Simulation summary

RbMg3ZnPAs2 (Pmm2, No. 25), on the lattice of CsMg3ZnPAs2 by r²SCAN (remark: without LO-TO splitting) => highest phonon wavenumber at q = 0 (without LO–TO splitting) 326 cm⁻¹
CuTaO3 (R-3c, No. 167) by N12 (remark: without LO-TO splitting) => highest phonon wavenumber at q = 0 (without LO–TO splitting) 854 cm⁻¹
Tl3Cd2Cl7 (I4/mmm) by r²SCAN (remark: without LO-TO splitting) => highest phonon wavenumber at q = 0 (without LO–TO splitting) 257 cm⁻¹
3R-CuAlO2, -2% uniaxial strain along [0001] by r²SCAN (remark: without LO-TO splitting) => highest phonon wavenumber at q = 0 (without LO–TO splitting) 810 cm⁻¹; vs expt.: unstrained CuAlO2 (delafossite, R-3m): highest zone-centre phonon 767 cm⁻¹ (powder, Raman spectroscopy)
PtRh2 (Cmcm, No. 63) by PET-OMAD-S (machine-learned potential) (remark: without LO-TO splitting) => highest phonon wavenumber at q = 0 (without LO–TO splitting) 219 cm⁻¹
SC16 GaAs (Pa-3), +2.25% biaxial strain in the (111) plane by CHGNet 0.3.0+D3(BJ) (machine-learned potential) (remark: without LO-TO splitting) => highest phonon wavenumber at q = 0 (without LO–TO splitting) 188 cm⁻¹; vs expt.: unstrained GaAs (F-43m): highest zone-centre phonon 267.5 cm⁻¹ (zone-centre TO phonon)
PbSnSSe (R3m, No. 160), +1.6% uniaxial strain along [1-100] by PBEsol (remark: doubtful: the cells may differ in a second way, such as a distortion that only some of them made, so their differences needn't come from the stated change; without LO-TO splitting) => highest phonon wavenumber at q = 0 (without LO–TO splitting) 223 cm⁻¹
PbV2O6 (C2/m, No. 12) by PBEsol (remark: without LO-TO splitting) => highest phonon wavenumber at q = 0 (without LO–TO splitting) 965 cm⁻¹
Si2CGe (P6_3mc, No. 186) by PET-MAD-S 1.6 (machine-learned potential) (remark: without LO-TO splitting) => highest phonon wavenumber at q = 0 (without LO–TO splitting) 770 cm⁻¹
TiZrSnS6 (Cm), +1.6% biaxial strain in the (001) plane, other dimensions held by MACE-MPA-0+D3(BJ) (machine-learned potential) (remark: without LO-TO splitting) => highest phonon wavenumber at q = 0 (without LO–TO splitting) 329 cm⁻¹
LaCu2P2 (I4/mmm, No. 139) by PBEsol (remark: without LO-TO splitting) => highest phonon wavenumber at q = 0 (without LO–TO splitting) 289 cm⁻¹
blue gold (AuIn2), +1% biaxial strain in the (110) plane, other dimensions held by MACE-MPA-0 (machine-learned potential) (remark: without LO-TO splitting) => highest phonon wavenumber at q = 0 (without LO–TO splitting) 104 cm⁻¹
ZrNbAs (P4/nmm, No. 129) by PET-OMAD-S (machine-learned potential) (remark: without LO-TO splitting) => highest phonon wavenumber at q = 0 (without LO–TO splitting) 259 cm⁻¹
Sr2SeH2 (I4/mmm, No. 139), on the lattice of Sr2TeH2 by r²SCAN (remark: without LO-TO splitting) => highest phonon wavenumber at q = 0 (without LO–TO splitting) 878 cm⁻¹
InAl2P2N (I-4m2, No. 119) by PET-OMat-S (machine-learned potential) (remark: without LO-TO splitting) => highest phonon wavenumber at q = 0 (without LO–TO splitting) 472 cm⁻¹
LuInSb2O8 (Cm, No. 8) by r²SCAN (remark: without LO-TO splitting) => highest phonon wavenumber at q = 0 (without LO–TO splitting) 869 cm⁻¹
Ba4Ge3O10 (I4/mmm, No. 139) by MACE-MPA-0 (machine-learned potential) (remark: without LO-TO splitting) => highest phonon wavenumber at q = 0 (without LO–TO splitting) 536 cm⁻¹
Ti2AgCu (P4mm, No. 99), on the lattice of Hf2AgCu by r²SCAN (remark: without LO-TO splitting) => highest phonon wavenumber at q = 0 (without LO–TO splitting) 244 cm⁻¹
YTaC2 (R-3m, No. 166) by PET-OMat-S (machine-learned potential) (remark: without LO-TO splitting) => highest phonon wavenumber at q = 0 (without LO–TO splitting) 654 cm⁻¹
Y2HfTi3Ir4 (C222, No. 21), +0.8% uniaxial strain along [100] by r²SCAN (remark: without LO-TO splitting) => highest phonon wavenumber at q = 0 (without LO–TO splitting) 320 cm⁻¹
gamma-TaNO by PBEsol (remark: without LO-TO splitting) => highest phonon wavenumber at q = 0 (without LO–TO splitting) 949 cm⁻¹; vs expt.: TaNO (P21/c): highest zone-centre phonon 835 cm⁻¹ (powder, Raman at ambient conditions)
In3GaP3As (Pm, No. 6), -2.25% biaxial strain in the (001) plane, other dimensions held by r²SCAN (remark: without LO-TO splitting) => highest phonon wavenumber at q = 0 (without LO–TO splitting) 367 cm⁻¹
Li2TlSbO4 (I-42m, No. 121), on the lattice of Li2TlAsO4 by r²SCAN (remark: without LO-TO splitting) => highest phonon wavenumber at q = 0 (without LO–TO splitting) 719 cm⁻¹
CdHg3S2Te2 (Amm2) by r²SCAN (remark: without LO-TO splitting) => highest phonon wavenumber at q = 0 (without LO–TO splitting) 244 cm⁻¹
As3PTe6 (Pm, No. 6) by r2SCAN+D3(BJ) (remark: without LO-TO splitting) => highest phonon wavenumber at q = 0 (without LO–TO splitting) 266 cm⁻¹
K2CaPbBr6 (R3, No. 146) by HSE06 (remark: without LO-TO splitting) => highest phonon wavenumber at q = 0 (without LO–TO splitting) 173 cm⁻¹
HgSbO2F (P21/m) by r2SCAN+rVV10 (remark: without LO-TO splitting) => highest phonon wavenumber at q = 0 (without LO–TO splitting) 661 cm⁻¹
Ga2AlN2P (P3m1, No. 156) by PET-MAD-S 1.6 (machine-learned potential) (remark: without LO-TO splitting) => highest phonon wavenumber at q = 0 (without LO–TO splitting) 742 cm⁻¹
Ga2S2Se (Cc, No. 9), -2% biaxial strain in the (001) plane by PET-OMat-S (machine-learned potential) (remark: without LO-TO splitting) => highest phonon wavenumber at q = 0 (without LO–TO splitting) 380 cm⁻¹
CaCd2ZnS4 (R3m, No. 160), on the lattice of CaCd2ZnSe4 by PET-MAD-S 1.6 (machine-learned potential) (remark: without LO-TO splitting) => highest phonon wavenumber at q = 0 (without LO–TO splitting) 290 cm⁻¹
ε-TiO, -2.4% biaxial strain in the (10-10) plane by PET-MAD-S 1.6 (machine-learned potential) (remark: without LO-TO splitting) => highest phonon wavenumber at q = 0 (without LO–TO splitting) 618 cm⁻¹
PtPd6Cu (Fm-3m, No. 225) by PBEsol (remark: without LO-TO splitting) => highest phonon wavenumber at q = 0 (without LO–TO splitting) 251 cm⁻¹